Simulation summary

Within PET-OMat-S+D3(BJ) (machine-learned potential), trigonal ordered MoSe₁.₂₅Te₀.₇₅ (P3m1, no. 156) (+2.4% equibiaxial strain in (0001)) is found to have an E_strained − E_unstrained of 14.49 meV per atom and an avg. in-plane stress (+ = tension) of 4.264 GPa. Within PET-OMat-S (machine-learned potential), rhombohedral ordered CdS₀.₅Se₀.₅ (R3m, no. 160) is found to have an average volume per atom of 28.0 Å^3/atom. Within SCAN, WTi3O8 (C2/m) is found to have a DOS near EF (about ±0.4 eV) of 0.381 states/eV per atom, a DOS spin polarization near EF of 56.93 % and a maximum local spin moment of 0.905 μ_B. orthorhombic Sn₂GeSiO₈ (Cmm2, no. 35) was studied in DFT (PBE), where its calculated direct band gap equals 0.830 eV. cubic yttrium monoxide (F4̄3m, no. 216) (+2% equibiaxial strain in (110), other strain components zero) was studied in SCAN, where its DOS near EF (about ±0.2 eV) equals 0.786 states/eV per atom and its mean Fermi speed equals 3.839 10⁵ m/s. NaMnAs (P4/nmm) (+2.4% biaxial strain in the (110) plane, other dimensions held) was studied in DFT (PBEsol) (remark: doubtful: the gap is so narrow that the bands may be inverted), where its hole effective mass (harmonic mean over directions) equals 0.377 mₑ. tetragonal tantalum pentoxide (I4/mmm, no. 139) was studied in r2SCAN meta-GGA, where its average volume per atom equals 18.8 Å^3/atom. As measured, Ta2O5 (Pmmm) has a volume of 12.73 Å³/atom (diffraction). tetragonal Cs₂AgF₄ was studied in MS2, where its calculated Eg equals 0.00 eV. Measurements on Cs2AgF4 (phase not stated) find an optical gap of 2.2 eV (optical absorption). Within PBE+D3(BJ), Janus SnSSe (P3m1) (remark: without LO-TO splitting) is found to have a maximum zone-center phonon frequency (no LO-TO splitting) of 307 cm-1. Within PBE+D3(BJ), 1T-platinum diselenide (under 2 GPa pressure) is found to have a (ρλ)_ab of 26.20 10⁻¹⁶ Ω m² and a ρ × λ parallel to the c axis of 30.57 10⁻¹⁶ Ω m². Within DFT (PBEsol), rhombohedral MgZn₅O₆ (R3, no. 146) is found to have a lowest zone-centre optic mode frequency (negative when imaginary) of 93.84 cm-1. ZrGa2-type TiAl₂ (-3.6% equibiaxial strain in (001)) was studied in PET-OMAD-S (machine-learned potential), where its lowest zone-centre optic mode frequency (negative when imaginary) equals 222.2 cm-1. orthorhombic AlIn₃Sb₂N₂ (Cmm2, no. 35) (under 3 GPa pressure) was studied in HSE06 hybrid DFT, where its calculated Eg equals 0.00 eV. HfTiCu2Ge2 (Cmcm) was studied in PET-MAD-S 1.6 (machine-learned potential), where its bulk modulus equals 134 GPa. Within DFT (PBEsol), YAgSTe (Pmm2) (+1% biaxial strain in the (001) plane) (remark: doubtful: the gap is so narrow that the bands may be inverted) is found to have a hole effective mass (harmonic mean over directions) of 0.738 mₑ. orthorhombic Cd₇S₂Se₅ (Immm, no. 71) (Immm-type order, 48% pairs of dissimilar atoms) was studied in DFT (PBE), where its lattice constant a equals 4.003 Å, its b-axis length equals 5.683 Å, its c-axis lattice parameter equals 28.12 Å, its ρ_calc equals 6.467 g cm⁻³ and its mean nearest-neighbour (NN) spacing equals 2.802 Å. Within DFT-LDA, trigonal Hf₄SSe₅Te₂ (P3m1, no. 156) is found to have a DOS near EF (about ±0.4 eV) of 0.191 states/eV per atom. GeSi3O8 (C2) (+0.8% uniaxial strain along [010]) was studied in DFT (PBEsol), where its hole effective mass (harmonic mean over directions) equals 2.419 mₑ, its E_strained − E_unstrained equals 0.191 meV per atom and its uniaxial normal stress (compression negative) equals 0.365 GPa. Within r2SCAN meta-GGA, CsCl-type LiHg (Pm3̄m, no. 221) is found to have an average volume per atom of 18.1 Å^3/atom. Experiment gives it a volume of 17.76 Å³/atom (diffraction). Within MACE-MPA-0 (machine-learned potential), trigonal CaZnO₂ (P3m1, no. 156) is found to have a VRH shear modulus G of 23.44 GPa, a Hill-averaged Young's modulus of 64.67 GPa, a C11 of 125.7 GPa, a C12 of 73.78 GPa, a C13 of 75.49 GPa and a C33 of 107.6 GPa. cubic gallium arsenide was studied in GFN1-xTB (tight binding), where its VRH shear modulus G equals 29.52 GPa, its Hill-averaged Young's modulus equals 75.23 GPa, its C11 equals 83.73 GPa, its C12 equals 41.52 GPa, its C44 equals 36.95 GPa and its VRH Poisson's ratio equals 0.275. In experiments on it, the shear modulus is 48.7 GPa, the Young's modulus is 118 GPa, the C11 is 118.8 GPa (single crystal, 300 K), the C12 is 53.8 GPa (zincblende, 300 K, recommended value), the C44 is 59.6 GPa (zincblende) and the Poisson's ratio is 0.24. Within r2SCAN meta-GGA, hexagonal MoSSe (P6₃mc, no. 186) (+0.8% equibiaxial strain in (0001)) is found to have a calculated direct band gap of 1.617 eV. Within r2SCAN+D3(BJ), tetragonal Tl₂SbBi (P4/mmm, no. 123) (under 6 GPa pressure) is found to have a lowest zone-centre optic mode frequency (negative when imaginary) of 16.79 cm-1. Within MACE-MPA-0+D3(BJ) (machine-learned potential), Sc3In2N5 (R-3m) is found to have a bulk modulus of 192 GPa. Within DFT (PBE), orthorhombic Ta₃VO₈ (Cmmm, no. 65) is found to have a ρ_calc of 8.502 g cm⁻³, a mean nearest-neighbour (NN) spacing of 2.016 Å, a lattice constant a of 6.787 Å, a b-axis length of 6.874 Å, a c-axis lattice parameter of 6.044 Å and a mean distance between the tantalum site and the 6 closest atoms of 2.034 Å. tetragonal copper cobalt tin sulfide (I4̄2m, no. 121) was studied in SCAN (remark: not the ground state), where its DOS near EF (about ±0.2 eV) equals 0.097 states/eV per atom, its DOS spin polarization near EF equals 4.29 % and its maximum local spin moment equals 2.132 μ_B. Within DFT (PBEsol), zinc-blende CdTe (F-43m) (-1% uniaxial strain along [111]) is found to have an average volume per atom of 34.1 Å^3/atom. Measurements on unstrained CdTe (F-43m) find a volume of 34.01 Å³/atom (diffraction). Within PBE+U, monoclinic MnHg₂VF₁₀ (P2₁/c, no. 14) is found to have an enthalpy of formation of -2.44 eV atom⁻¹. HgAsNI2 (Amm2) was studied in DFT-LDA, where its enthalpy of formation equals 0.13 eV atom⁻¹. Within MEAM (force field), 8H-silicon carbide (P6₃mc, no. 186) (+1% equibiaxial strain in (0001)) is found to have an average volume per atom of 10.5 Å^3/atom. When unstrained SiC (8-layer polytype, P63mc) is measured, the volume is 10.34 Å³/atom (diffraction). Within r2SCAN meta-GGA, LiNbO3-type InFeO₃ (remark: not the ground state) is found to have a lattice constant a of 5.302 Å, a c-axis lattice parameter of 14.14 Å, a ρ_calc of 6.330 g cm⁻³ and a mean nearest-neighbour (NN) spacing of 1.978 Å. Within TASK, anatase-type ZrO2 (I41/amd) (+0.5% uniaxial strain along [001]) is found to have a calculated direct band gap of 5.423 eV. When unstrained ZrO2 (monoclinic, P21/c) is measured, the smallest direct gap is 5.3 eV (electron energy loss spectroscopy).